According to PBE, neutral interstitial O (O_i) in ordered Ba0.5Ca0.5NbO3 (Amm2, no. 38) (simulation box of 30 atoms) has a largest displacement of a host atom of 0.731 Å.
At the LDA level, a (11-20) slab of ordered Sn1.5Ge0.5C (P3m1, no. 156) (7.5 Å thin film) (remark: doubtful: it includes the strain energy of another functional's geometry) shows a surface energy per unit area of 1.02 J/m^2.
According to WC, a (0001) slab of Co3Ga (P6_3/mmc, no. 194) (6.1 Å thin film) has a density of states within about 0.2 eV of the Fermi energy of 1.268 states/eV per atom, a degree of spin polarisation around EF of -69.03 % and a max. atomic spin moment ms of 1.561 μB.
According to PBEsol, ordered Ge0.25Si0.75O2 (Cmmm, no. 65) has a unit-cell edge length a of 5.987 Å, a cell length b of 6.033 Å and a cell length c of 5.474 Å.
At the HSE06@PBE level, a free-standing 2D crystal of ordered Hf0.75Zr0.25Se2 (P2/m, no. 10) (2L) shows an ionization potential of 5.87 eV.
At the WC level, a (001) slab of RhGe (~10 Å thick, outermost Ge replaced by Si) shows a theoretical band gap of 0.00 eV.
At the PBEsol+D3(BJ) level, a neutral O vacancy (site 1 of 6) in SnSiGeO6 (P1) (27-atom cell, from the pure elements) (remark: doubtful: it includes the strain energy of another functional's geometry) shows an energy of formation of 3.66 eV.
According to HSE06@PBE, ordered Sr0.5Ca1.5ZnN2 (Amm2, no. 38) has a theoretical band gap of 1.81 eV.
According to LDA+SOC, a free-standing 2D crystal of NbS2 (P6_3/mmc, no. 194) (1-layer) has a theoretical band gap of 0.00 eV. In experiments on bulk NbS2 (2H, P63/mmc), the band gap is 0 eV (a metal, no gap).
At the MACE-MPA-0 (machine-learned potential) level, the (010) surface of RbRu2Ge2 (Fddd) (10.6 Å film) shows a surface energy per unit area of 1.05 J/m^2.
At the SevenNet-0 (machine-learned potential) level, t-ZrO2 shows a V/N of 11.8 A^3/atom. As measured, it has a volume of 11.13 Å³/atom (diffraction).
According to PET-MAD-S 1.6 (machine-learned potential), a (100) slab of NaAlSi (P4/nmm, no. 129) (4.1 Å thin film) has a surface energy per unit area of 0.69 J/m^2.
At the PBEsol level, a neutral O monovacancy (VO) (next to 3 Ga) in InGaZnO4 (R3m, no. 160) (simulation box of 28 atoms) shows a mean outward NN displacement Δr around the defect of -0.093 Å and a largest displacement of a host atom of 0.109 Å.
According to EAM (force field), a (10-10) slab of WMo2 (P-3m1, no. 164) (3.8 Å thin film) has a surface energy per unit area of 2.61 J/m^2.
At the r2SCAN level, a (110) slab of zinc-blende BAs (15.2 Å thin film) shows a surface energy per unit area of 1.60 J/m^2.
According to PBE, a (010) slab of gamma-CsPbI3 (Pnma, no. 62) (7.3 Å thin film) has a surface energy per unit area of 0.14 J/m^2.
At the LDA level, a free-standing 2D crystal of BN (P-6m2, no. 187) (1-layer) shows a harmonic average of the effective mass of holes over crystal directions of 0.617 m_e.
According to r2SCAN, a (11-20) slab of ordered Hf0.5Zr0.5Se2 (R-3m, no. 166) (9.9 Å thin film) has a theoretical band gap of 0.00 eV.
According to PBE+D3(BJ), SnGeBi4Te8 (Cm) has a unit-cell edge length a of 27.64 Å, a cell length b of 4.355 Å, a cell length c of 7.547 Å, a mass per unit volume of 7.519 g/cc, a nearest-neighbor distance averaged over all atoms of 3.028 Å and a ∠(a, c) of the conventional cell of 95.24 degrees.
At the PBE level, a (010) slab of ordered Sc0.75In0.25N (P2_1/m, no. 11) (6.5 Å thin film) shows an electron affinity of 3.15 eV.
According to PBE, Ge substituting for In (site 3 of 3) in In3GaO6 (R3) (1 in 12) has a unit-cell edge length a of 5.442 Å, a cell length c of 14.44 Å, an average nearest-neighbor distance at the 6-coordinate dopant site of 1.997 Å and a volume change per atom of -0.539 %.
At the LDA level, a free-standing 2D crystal of PdPtSe2S2 (P-1, no. 2) (1-layer) shows a cleaving energy of 0.43 J/m^2.
According to PBEsol, a neutral Cl monovacancy (VCl) in rock-salt RbCl (32-atom cell, Rb-rich growth conditions) (remark: doubtful) has an energy of formation of 0.41 eV.
According to PBE+D3(BJ), a free-standing 2D crystal of ordered InSe0.75S0.25 (Pm, no. 6) (2L) has a cleaving energy of 0.30 J/m^2.